First-principles data

Calculations on L10 AlTi ((001) biaxial strain, ε = +3%) with DFT-PBE yield a resistivity times mean free path, ρλ (in the basal plane) of 8.345 10⁻¹⁶ Ω m², a resistivity times mean free path, ρλ (along c) of 11.04 10⁻¹⁶ Ω m², an energy relative to the unstrained cell of 14.14 meV/atom and a mean in-plane stress, positive in tension of 4.151 GPa.
With LAK, we obtain for AlB₂N₂P in P3m1, trigonal an electron effective mass of 0.42 m_e.
With DFT-PBE, we obtain for alpha-CsCl in Pm-3m a Poisson's ratio (Hill average) of 0.280, a longitudinal speed of sound in a polycrystal of 2.543 km/s, a transverse speed of sound in a polycrystal of 1.406 km/s and an elastic Debye temperature of 139.9 K. In experiments on it, the Poisson's ratio is 0.27 (cubic, 293 K, polycrystal average from single-crystal data), the longitudinal speed of sound is 2.839 km/s (CsCl structure, polycrystal, derived from elastic constants and density, VRH average), the transverse speed of sound is 1.585 km/s (CsCl structure, polycrystal, derived from elastic constants and density, VRH average) and the Debye temperature is 159 K (CsCl structure, 298 K, from elastic constants).
Calculations on fluorite-type Ga₂Pt with DFT-r2SCAN yield a resistivity at 300 K of 11 μΩ cm. In experiments on it, the resistivity is 19.05 μΩ cm (single crystal, 293 K, four-probe).
Calculations on LiMg₇ in P-6m2, hexagonal with PET-OMAD-S (machine-learned potential) yield a transverse speed of sound in a polycrystal of 3.393 km/s and an elastic Debye temperature of 400.9 K.
With rev-vdW-DF2, we obtain for AlCTa₃ in Pm-3m, cubic a volume of 16 Å³/atom.
Calculations on B2 AlRu in Pm-3m, cubic with SevenNet-0 (machine-learned potential) yield a bulk modulus of 177 GPa. Experimentally, it has a bulk modulus of 208 GPa (polycrystal, experimental column of Table 8).
Calculations on wurtzite ZnO in P63mc (at 8 GPa) with GLLB-SC yield a computed band gap of 2.4 eV. Experimentally, ZnO (P63mc) at ambient pressure has a band gap of 3.4 eV (298 K).
With PBE+D3, we obtain for MgGeN2 in P3m1 (-1.5% biaxial strain in the (0001) plane) an energy relative to the unstrained cell of 5.640 meV/atom and a mean in-plane stress, positive in tension of -4.956 GPa.
With DFT-PBEsol, we obtain for BiNSr₃ in Pm-3m, cubic a lattice constant a of 5.180 Å, a density of 5.806 g/cm³ and a mean distance to the nearest neighbour of 2.804 Å. Experimentally, it has a = 5.207 Å (Guinier powder XRD).
Calculations on C₂HfVW in R3m, rhombohedral with DFT-PBEsol yield a lattice constant a of 3.080 Å, a lattice constant c of 21.55 Å, a density of 12.31 g/cm³ and a mean distance to the nearest neighbour of 2.118 Å.
Calculations on ZrTaC2 in P4/mmm with DFT-r2SCAN yield a resistivity times mean free path, ρλ (mean over directions) of 10.02 10⁻¹⁶ Ω m², a resistivity times mean free path, ρλ (in the basal plane) of 10.36 10⁻¹⁶ Ω m², a resistivity times mean free path, ρλ (along c) of 9.398 10⁻¹⁶ Ω m², a Poisson's ratio (Hill average) of 0.201, a longitudinal speed of sound in a polycrystal of 7.412 km/s and a transverse speed of sound in a polycrystal of 4.532 km/s.